Experimentally, SrCrO4 (P21/c) has a volume of 14.26 Å³/atom (diffraction).
Q: What does r2SCAN+rVV10 give for strontium chromium oxide (SrCrO<sub>4</sub>) in I4<sub>1</sub>/amd?
A: The V/N is 15.2 Å³ per atom.

Task: estimate the PBE hop and exchange barriers with kinetic Monte Carlo result for Cu deposited on Rh(100) at 280 K and 0.001 ML/s.
Answer: share of atoms swapped into the seed layer 0.0 %

Q: What does RPBE against the same structure give for CoSn-type PtTl (compare: structure)?
A: The DFT-RPBE total energy minus that of the lower structure reported for this attempt is 6 meV/atom.

Task: estimate the RPBE result for the (010) surface of intermetallic ScPdAl<sub>2</sub> in Cmcm.
Answer: DFT-RPBE adsorption energy E<sub>ads</sub> of N -1.71 eV

Q: What does an estimate of Eu²⁺'s light (r2SCAN+U ΔSCF and a learned potential's force constants) give for Rb<sub>6</sub>Sr<sub>3</sub>P<sub>4</sub>S<sub>16</sub> in I-4c2?
A: The estimated Stokes shift of divalent europium luminescence is 0.52 eV and the estimated Eu²⁺ emission bandwidth at room temperature is 280 meV.

Experimentally, LiBO2 (P21/c) has a formation enthalpy of -1032.2 kJ/mol, or -2.6745 eV/atom (298.15 K).
Task: estimate the r2SCAN meta-GGA result for gamma-LiBO<sub>2</sub>.
Answer: formation energy per atom -2.55 eV per atom

Q: What does r2SCAN meta-GGA give for the (010) surface of KPdPb in Pnma?
A: The E<sub>surf</sub> is 0.39 J/m².

Q: What does PBE give for −1.5% strained Os(0001) at 10 Pa and 25 °C (remark: counted from water less hydrogen)?
A: The ΔE_O is 0.01 eV.

Task: estimate the r2SCAN+D4 result for cadmium zinc chloride (Cd<sub>2</sub>ZnCl<sub>6</sub>) in P-31m.
Answer: volumetric mass density 4.13 g cm⁻³ and E<sub>compound</sub> − E<sub>competing</sub> phases 68 meV/atom

Q: What does r2SCAN meta-GGA give for H|Si1Ge1|Cl at −2.8% strain with 12×10¹² electrons per cm²?
A: The Stark-effect gap shift ΔE<sub>g</sub> is -76 meV and the capacitance-equivalent SiO₂ thickness is 1.65 nm.

Task: estimate the DFT (PBE) result for intermetallic Sr<sub>2</sub>Ir in Fm-3m.
Answer: formation energy per atom -0.07 eV per atom

Q: What does learned potential, on a structure that it relaxed and DFT didn't give for the (100) surface of PdAuZnGa in P4/nmm?
A: The MLIP adsorption energy E<sub>ads</sub> of C at the MLIP-relaxed geometry is 3.73 eV, the MLIP adsorption energy of CH<sub>3</sub> (MLIP-relaxed structure) is 0.78 eV and the ΔE<sub>ads</sub>(C) − ΔE<sub>ads</sub>(CH<sub>3</sub>) (MLIP energies, MLIP-relaxed geometry) is 2.95 eV.

In the lab, LaBr3 (P63/m) shows a density of 5.07 g/cm³ (given as specific gravity) and a cohesive energy of 4.32 eV per atom (heats of formation).
Q: What does r2SCAN+rVV10 give for hexagonal LaBr<sub>3</sub>?
A: The volumetric mass density is 5.08 g cm⁻³, the E<sub>compound</sub> − E<sub>competing</sub> phases is -267 meV/atom and the E<sub>coh</sub> per atom is 4.47 eV per atom.

Q: What does r2SCAN meta-GGA give for intermetallic BaIr<sub>2</sub> in Fd-3m?
A: The formation energy per atom is -0.12 eV per atom.

Task: estimate the r2SCAN meta-GGA result for Ge<sub>2</sub>O<sub>3</sub>Cl<sub>2</sub> in P321.
Answer: V/N 26.2 Å³ per atom

Q: What does r2SCAN meta-GGA give for potassium sodium oxide (KNaO) in P4/nmm?
A: The magnetic moment per atom is 0.00 μB per atom.